First-principles data

Calculations on ScNbO4 (P-4m2) with revTPSS yield a directional harmonic mean hole mass ⟨1/m$_h$*⟩⁻¹ of 1.216 m₀.

Calculations on ordered Cd$_{0.5}$Hg$_{0.5}$Se$_{0.5}$Te$_{0.5}$ (R3m) with hybrid DFT (HSE06) yield a calculated E$_g$ of 0.29 eV.

When unstrained CuI (F-43m) is measured, the volume is 29.08 Å³/atom (diffraction). With optB88-vdW, we obtain for CuI (P4/nmm) (-1% uniaxial strain along [110]) a volume of 26.9 Å3/atom.

With GFN1-xTB (tight binding), we obtain for ordered AlP$_{0.5}$As$_{0.5}$ (R3m) (-0.5% uniaxial strain parallel to [0001]) a volume of 21.4 Å3/atom.

Calculations on AlGaCaTe$_4$ (I222) with DFT (PBE) yield a volumetric mass density of 4.802 g/cm³, a nearest-neighbor distance averaged over all atoms of 2.768 Å, a lattice parameter along the a axis of 6.712 Å, a unit-cell parameter b of 8.146 Å, a cell length c of 8.186 Å and a ⟨d⟩ from the Ca site to its 8 NNs of 3.439 Å.

In experiments on CoCu2SiS4 (I-42m), the volume is 17.87 Å³/atom (diffraction). Calculations on CoCu$_2$SiS$_4$ (I$\bar{4}$2m) with DFT (PBEsol) yield a volume of 16.9 Å3/atom.

Calculations on BiCuRb$_2$Cl$_6$ (P4/mmm) with PET-MAD-S 1.6 (machine-learned potential) yield an arithmetic mean of the Voigt and Reuss shear moduli of 11.80 GPa, a modulus of elasticity (Hill average) of 31.36 GPa, a single-crystal elastic constant C11 of 61.93 GPa, a single-crystal elastic constant C12 of 17.25 GPa, a single-crystal elastic constant C13 of 19.92 GPa and a single-crystal elastic constant C33 of 41.26 GPa.

With DFT (PBE), we obtain for PtHfSi (F$\bar{4}$3m) a directional harmonic mean hole mass ⟨1/m$_h$*⟩⁻¹ of 0.419 m₀, an arithmetic mean of the Voigt and Reuss shear moduli of 64.70 GPa, a modulus of elasticity (Hill average) of 171.2 GPa, a single-crystal elastic constant C11 of 224.1 GPa and a single-crystal elastic constant C12 of 129.9 GPa.

When BiFeO3 (perovskite) is measured, the saturation moment per atom is 0.01 μB (in a saturating field, 5 K, weak ferromagnetism of canted antiferromagnet, epitaxial film, SQUID magnetometry). Calculations on BiFeO$_3$ (BFO) (C2/m) with DFT (PBEsol) (remark: not the ground state) yield a net magnetic moment μ of 0.65 μB per atom.

With DFT (PBEsol), we obtain for Mn$_2$BiSbO$_6$ (R3) (FM) a formation energy per atom of -1.49 eV per atom.

With PBE+D3(BJ), we obtain for ReMo$_2$WS$_8$ (Pmm2) (-1.5% uniaxial strain parallel to [001]) a lattice parameter along the a axis of 3.148 Å, a unit-cell parameter b of 12.09 Å, a cell length c of 5.375 Å, a volumetric mass density of 6.643 g/cm³, a nearest-neighbor distance averaged over all atoms of 2.389 Å and a minimum distance from W to its nearest neighbors of 2.390 Å.

With DFT (r2SCAN), we obtain for AgAuO2 (P-3m1) an electronic density of states near the Fermi level (within about 0.2 eV) of 0.576 states/eV per atom and an avg. Fermi velocity v$_F$ of 2.667 10⁵ m/s.

In the lab, WN (phase not stated) shows a formation enthalpy of -24 kJ/mol. With optB88-vdW, we obtain for rock-salt tungsten mononitride a formation energy per atom of 0.12 eV per atom.

As measured, TiO2 (P42/mnm) has an electronic permittivity of 6.34 (average over crystal directions). As measured, TiO2 (anatase, I41/amd) has a refractive index of 2.5 (rounded value). Calculations on titania-II with DFT (PBE) yield a minimum optical phonon frequency ω$_{min}$ at the Γ point (imaginary modes negative) of 132.2 cm⁻¹, a mean high-frequency relative permittivity of 7.439 and a long-wavelength index of refraction (isotropic average) of 2.727.

Calculations on NbTaMgO$_6$ (P$\bar{4}$2$_1$m) (-3.6% isotropic strain within the (001) plane) with DFT (PBEsol) yield a strain perpendicular to the (001) plane of 2.680 %.

Calculations on FeCsSe$_2$ (Immm) (spins antiparallel between neighbouring (001) planes) with DFT (PBE) yield a volume of 33.2 Å3/atom.

With PBE+D3, we obtain for ordered Sn$_{0.5}$Ge$_{0.5}$Sb$_2$Te$_4$ (P1) (remark: doubtful: it includes the strain energy of another functional's geometry) a formation energy per atom of -0.06 eV per atom.

With GFN1-xTB (tight binding), we obtain for GeSi5N8 (I-4) (-1.5% uniaxial strain along [110]) a m$_e$* of 0.92 m₀.

Calculations on HfSiC$_2$ (P3m1) with DFT (PBEsol) yield a volumetric mass density of 7.335 g/cm³, a nearest-neighbor distance averaged over all atoms of 1.972 Å, a lattice parameter along the a axis of 3.300 Å, a cell length c of 22.14 Å and a ⟨d⟩ from the Hf site to its 4 NNs of 2.123 Å.

Calculations on W$_2$NbTa$_2$C$_5$ (C2/m) with DFT (r2SCAN) yield a formation energy per atom of -0.34 eV per atom.

Calculations on TaZrSiGe (Pmm2) (external pressure of 16 GPa) with DFT (PBE) yield an electronic density of states near the Fermi level (within about 0.2 eV) of 0.429 states/eV per atom.

Calculations on ordered In$_{0.25}$Ga$_{0.75}$Sb$_{0.5}$As$_{0.5}$ (Amm2) with PBE+D3(BJ) yield a volume of 27.6 Å3/atom.

Measurements on W0.5Mo0.5S2 (alloy, P63/mmc) find a smallest direct gap of 1.92 eV (80 K, reflectance). Calculations on ordered W$_{0.5}$Mo$_{0.5}$S$_2$ (P$\bar{6}$m2) with HSE06@PBE yield a calculated E$_g$^dir of 2.036 eV.

Calculations on K3TiF7 (P4/mbm) with PW91+SOC yield a calculated E$_g$ of 3.20 eV.

Calculations on Ga2AlP3 (Cm) with DFT (LDA) (remark: doubtful: it includes the strain energy of another functional's geometry) yield a formation energy per atom of -0.49 eV per atom.

With HSE06@PBE, we obtain for AlNO$_4$ (I$\bar{4}$) a calculated E$_g$ of 8.02 eV.

Calculations on CrSi (chromium monosilicide) (P6$_3$/mmc) (spins antiparallel between neighbouring (0001) planes) with DFT (PBE) yield a largest single-site spin moment (m$_{max}$) of 1.730 μ_B and a total energy with respect to the ferromagnetically initialized calculation of 5.58 meV per Cr atom.

With DFT (LDA), we obtain for LiFeP (P4/nmm) (-1.5% uniaxial strain along [001]) a volume of 12.4 Å3/atom.

Calculations on SnGe (R3m) (+0.8% biaxial strain in the (0001) plane) with DFT (PBEsol) yield a lattice parameter along the a axis of 4.352 Å, a cell length c of 53.08 Å, a volumetric mass density of 5.474 g/cm³, a nearest-neighbor distance averaged over all atoms of 2.604 Å, a minimum distance from Ge to its nearest neighbors of 2.465 Å and a maximum distance from Ge to its first-shell neighbors of 2.662 Å.

Calculations on B2NP (C2/m) (at 0.5 GPa) with PBE+D3(BJ) yield a volume of 11.8 Å3/atom.

Calculations on anhydrite (calcium sulphate) (Cmcm) with DFT (r2SCAN) yield a calculated E$_g$^dir of 7.421 eV.

Calculations on GaMnY (P4/nmm) with PW91 yield an electronic density of states near the Fermi level (within about 0.2 eV) of 0.905 states/eV per atom, a spin polarisation of the electronic states near the Fermi level of -43.75 % and a largest single-site spin moment (m$_{max}$) of 2.402 μ_B.